{"formula": "monoclinic Mg4CdZnO6", "sg": "P2/m, monoclinic", "case": "at 16 gigapascals", "xc": "HSE06@PBE", "calculated band gap [eV]": 4.63}
{"formula": "tetragonal Nb8Ni2SnSi", "sg": "P422, tetragonal", "xc": "PBEsol", "volume [Å³ per atom]": 16.4}
{"formula": "cubic SrCaSn2O6", "sg": "Fm-3m, cubic", "xc": "rigid-ion Morse (force field)", "lowest optical phonon at the zone centre (negative if imaginary) [cm⁻¹]": -165.3}
{"formula": "h-BN", "case": "uniaxial [1-100] strain of +1.5%", "xc": "r2SCAN+rVV10", "volume [Å³ per atom]": 9.0, "measured": "unstrained BN (P63/mmc): volume 9.04 Å³/atom (diffraction)"}